compound & space group & theory & remark & result & observed \\
\hline
YBr3 (yttrium(III) bromide) & R-3 & r2SCAN+rVV10 & - & hydrostatic pressure coefficient of the energy gap -307 meV/GPa; theoretical derivative of the band gap with respect to ln V 3.74 eV; theoretical direct band gap deformation potential ∂E_g,dir/∂ln V 2.43 eV; inverse volume compressibility 12.2 GPa & - \\
spinel magnesium orthogermanate & - & r²SCAN & - & hydrostatic pressure coefficient of the energy gap 43.2 meV/GPa; theoretical derivative of the band gap with respect to ln V -7.66 eV; theoretical direct band gap deformation potential ∂E_g,dir/∂ln V -7.66 eV; inverse volume compressibility 177 GPa & bulk modulus = 179 GPa (spinel, single crystal, 298 K, adiabatic) \\
CsVO3 (caesium metavanadate) & Pbcm & r²SCAN & - & hydrostatic pressure coefficient of the energy gap 10.4 meV/GPa; theoretical derivative of the band gap with respect to ln V -0.23 eV; theoretical direct band gap deformation potential ∂E_g,dir/∂ln V -0.06 eV; inverse volume compressibility 22.1 GPa & bulk modulus = 62.9 GPa (single crystal, linear P-V fit, diamond-anvil single-crystal XRD) \\
PbNaB5O9 & P21/c & r²SCAN & - & hydrostatic pressure coefficient of the energy gap 90.0 meV/GPa; theoretical derivative of the band gap with respect to ln V -2.71 eV; theoretical direct band gap deformation potential ∂E_g,dir/∂ln V -3.04 eV; inverse volume compressibility 30.1 GPa & - \\
C8H13NO6 & P21 & r2SCAN+rVV10 & - & hydrostatic pressure coefficient of the energy gap -76.4 meV/GPa; theoretical derivative of the band gap with respect to ln V 1.23 eV; theoretical direct band gap deformation potential ∂E_g,dir/∂ln V 1.21 eV; inverse volume compressibility 16.1 GPa & - \\
ZrSc2Ag2S6 & P-31m & r²SCAN & - & hydrostatic pressure coefficient of the energy gap -60.5 meV/GPa; theoretical derivative of the band gap with respect to ln V 3.92 eV; theoretical direct band gap deformation potential ∂E_g,dir/∂ln V 3.06 eV; inverse volume compressibility 64.7 GPa & - \\
MnNd2BaS5 & I4/mcm & r²SCAN & 4f levels left out; 4f moments left out & hydrostatic pressure coefficient of the energy gap -43.4 meV/GPa; theoretical derivative of the band gap with respect to ln V 2.74 eV; theoretical direct band gap deformation potential ∂E_g,dir/∂ln V 1.86 eV; volume scaling exponent of the magnetic moment 0.09; inverse volume compressibility 63.1 GPa & - \\
CrNaCs2Cl6 & Fm-3m & r2SCAN+U+rVV10 & - & hydrostatic pressure coefficient of the energy gap 46.4 meV/GPa; theoretical derivative of the band gap with respect to ln V -1.27 eV; theoretical direct band gap deformation potential ∂E_g,dir/∂ln V -1.26 eV; volume scaling exponent of the magnetic moment 0.10; inverse volume compressibility 27.4 GPa & - \\
Rb2SnSi3O9 & P63/m & r²SCAN & - & hydrostatic pressure coefficient of the energy gap 84.3 meV/GPa; theoretical derivative of the band gap with respect to ln V -6.67 eV; theoretical direct band gap deformation potential ∂E_g,dir/∂ln V -5.93 eV; inverse volume compressibility 79.1 GPa & - \\
zircon-type ScVO4 & I41/amd & r²SCAN & - & hydrostatic pressure coefficient of the energy gap 7.6 meV/GPa; theoretical derivative of the band gap with respect to ln V -1.24 eV; theoretical direct band gap deformation potential ∂E_g,dir/∂ln V -1.24 eV; inverse volume compressibility 164 GPa & bulk modulus = 178 GPa (zircon, 300 K, high-pressure powder XRD) \\
SrZnCo(PO4)2 & P-1 & r2SCAN+U & - & hydrostatic pressure coefficient of the energy gap -8.7 meV/GPa; theoretical derivative of the band gap with respect to ln V 0.75 eV; theoretical direct band gap deformation potential ∂E_g,dir/∂ln V 0.70 eV; volume scaling exponent of the magnetic moment 0.01; inverse volume compressibility 86.1 GPa & - \\
CaSrB2O5 & Pbca & r²SCAN & - & hydrostatic pressure coefficient of the energy gap 84.9 meV/GPa; theoretical derivative of the band gap with respect to ln V -6.43 eV; theoretical direct band gap deformation potential ∂E_g,dir/∂ln V -6.43 eV; inverse volume compressibility 75.8 GPa & - \\
NdSeF & P4/nmm & r²SCAN & 4f levels left out & hydrostatic pressure coefficient of the energy gap -25.9 meV/GPa; theoretical derivative of the band gap with respect to ln V 2.46 eV; theoretical direct band gap deformation potential ∂E_g,dir/∂ln V 2.46 eV; inverse volume compressibility 94.9 GPa & - \\
SnAl2S4 & Cccm & r²SCAN & - & hydrostatic pressure coefficient of the energy gap -47.7 meV/GPa; theoretical derivative of the band gap with respect to ln V 1.99 eV; theoretical direct band gap deformation potential ∂E_g,dir/∂ln V 1.99 eV; inverse volume compressibility 41.8 GPa & - \\
C12H8Br2N4Ni & Pnnm & r2SCAN+rVV10 & - & hydrostatic pressure coefficient of the energy gap -214 meV/GPa; theoretical derivative of the band gap with respect to ln V 2.52 eV; theoretical direct band gap deformation potential ∂E_g,dir/∂ln V 1.80 eV; volume scaling exponent of the magnetic moment 0.01; inverse volume compressibility 11.8 GPa & - \\
weberite-type FeMgAg2F7 & - & r2SCAN+U & - & hydrostatic pressure coefficient of the energy gap -47.6 meV/GPa; theoretical derivative of the band gap with respect to ln V 3.78 eV; theoretical direct band gap deformation potential ∂E_g,dir/∂ln V 4.08 eV; volume scaling exponent of the magnetic moment 0.02; inverse volume compressibility 79.4 GPa & - \\
blossite (copper(II) pyrovanadate) & - & r²SCAN & - & hydrostatic pressure coefficient of the energy gap -11.8 meV/GPa; theoretical derivative of the band gap with respect to ln V 0.80 eV; theoretical direct band gap deformation potential ∂E_g,dir/∂ln V 0.71 eV; volume scaling exponent of the magnetic moment 0.25; inverse volume compressibility 67.7 GPa & Cu2V2O7 (phase not stated): bulk modulus = 64 GPa \\
Mn2CaSrO6 & I-42m & r2SCAN+U & - & hydrostatic pressure coefficient of the energy gap 24.7 meV/GPa; theoretical derivative of the band gap with respect to ln V -4.73 eV; theoretical direct band gap deformation potential ∂E_g,dir/∂ln V -4.71 eV; volume scaling exponent of the magnetic moment 0.48; inverse volume compressibility 191 GPa & - \\
As2SO6 & P21212 & r2SCAN+rVV10 & - & hydrostatic pressure coefficient of the energy gap -37.8 meV/GPa; theoretical derivative of the band gap with respect to ln V 1.01 eV; theoretical direct band gap deformation potential ∂E_g,dir/∂ln V -0.84 eV; inverse volume compressibility 26.6 GPa & - \\
knebelite (FeMnSiO4) & - & r2SCAN+U & - & hydrostatic pressure coefficient of the energy gap 2.9 meV/GPa; theoretical derivative of the band gap with respect to ln V -0.39 eV; theoretical direct band gap deformation potential ∂E_g,dir/∂ln V -0.37 eV; volume scaling exponent of the magnetic moment 0.06; inverse volume compressibility 133 GPa & - \\
TaTiCa2O6 & P21/m & r2SCAN+U & - & hydrostatic pressure coefficient of the energy gap -21.0 meV/GPa; theoretical derivative of the band gap with respect to ln V 3.56 eV; theoretical direct band gap deformation potential ∂E_g,dir/∂ln V 3.40 eV; volume scaling exponent of the magnetic moment 0.29; inverse volume compressibility 169 GPa & - \\
C6H8AgIN2 & P-1 & r2SCAN+rVV10 & - & hydrostatic pressure coefficient of the energy gap -51.8 meV/GPa; theoretical derivative of the band gap with respect to ln V 0.62 eV; theoretical direct band gap deformation potential ∂E_g,dir/∂ln V 0.43 eV; inverse volume compressibility 12.0 GPa & - \\
Zn2P2O7 (zinc diphosphate) & P-1 & r²SCAN & - & hydrostatic pressure coefficient of the energy gap 17.5 meV/GPa; theoretical derivative of the band gap with respect to ln V -1.09 eV; theoretical direct band gap deformation potential ∂E_g,dir/∂ln V -3.32 eV; inverse volume compressibility 62.3 GPa & - \\
PbCdF6 & R-3 & r²SCAN & - & hydrostatic pressure coefficient of the energy gap 25.5 meV/GPa; theoretical derivative of the band gap with respect to ln V -0.41 eV; theoretical direct band gap deformation potential ∂E_g,dir/∂ln V -0.41 eV; inverse volume compressibility 16.0 GPa & - \\
C21H44LiN3Si2 & P1 & r2SCAN+rVV10 & - & hydrostatic pressure coefficient of the energy gap 248 meV/GPa; theoretical derivative of the band gap with respect to ln V -2.24 eV; theoretical direct band gap deformation potential ∂E_g,dir/∂ln V -2.27 eV; inverse volume compressibility 9.0 GPa & - \\
Ag4Ba4Si2Te9 & Pbam & r2SCAN+rVV10 & - & hydrostatic pressure coefficient of the energy gap 5.9 meV/GPa; theoretical derivative of the band gap with respect to ln V -0.23 eV; theoretical direct band gap deformation potential ∂E_g,dir/∂ln V 0.20 eV; inverse volume compressibility 39.0 GPa & - \\
HT-clinoenstatite magnesium metasilicate & - & r²SCAN & - & hydrostatic pressure coefficient of the energy gap 41.2 meV/GPa; theoretical derivative of the band gap with respect to ln V -4.85 eV; theoretical direct band gap deformation potential ∂E_g,dir/∂ln V -5.16 eV; inverse volume compressibility 118 GPa & bulk modulus = 104 GPa (clinoenstatite HP-C2/c, high-pressure phase) \\
Ga2BaTe2Se2 & Cccm & r2SCAN+rVV10 & - & hydrostatic pressure coefficient of the energy gap -46.9 meV/GPa; theoretical derivative of the band gap with respect to ln V 1.32 eV; theoretical direct band gap deformation potential ∂E_g,dir/∂ln V 0.92 eV; inverse volume compressibility 28.1 GPa & - \\
(NH4)2Mg3(SO4)3(OH)2·2H2O & Cmc21 & r2SCAN+rVV10 & - & hydrostatic pressure coefficient of the energy gap 105 meV/GPa; theoretical derivative of the band gap with respect to ln V -5.51 eV; theoretical direct band gap deformation potential ∂E_g,dir/∂ln V -5.51 eV; inverse volume compressibility 52.4 GPa & - \\
ReCs2O3Cl3 & Pnma & r2SCAN+rVV10 & - & hydrostatic pressure coefficient of the energy gap -28.1 meV/GPa; theoretical derivative of the band gap with respect to ln V 0.53 eV; theoretical direct band gap deformation potential ∂E_g,dir/∂ln V 0.53 eV; inverse volume compressibility 18.7 GPa & - \\
Mn4Sr3BaO12 & P-6m2 & r2SCAN+U & - & hydrostatic pressure coefficient of the energy gap 20.0 meV/GPa; theoretical derivative of the band gap with respect to ln V -2.72 eV; theoretical direct band gap deformation potential ∂E_g,dir/∂ln V -2.72 eV; volume scaling exponent of the magnetic moment 0.41; inverse volume compressibility 136 GPa & - \\
ScMgRhSn & F-43m & r²SCAN & - & hydrostatic pressure coefficient of the energy gap 17.8 meV/GPa; theoretical derivative of the band gap with respect to ln V -2.01 eV; theoretical direct band gap deformation potential ∂E_g,dir/∂ln V -3.00 eV; inverse volume compressibility 113 GPa & - \\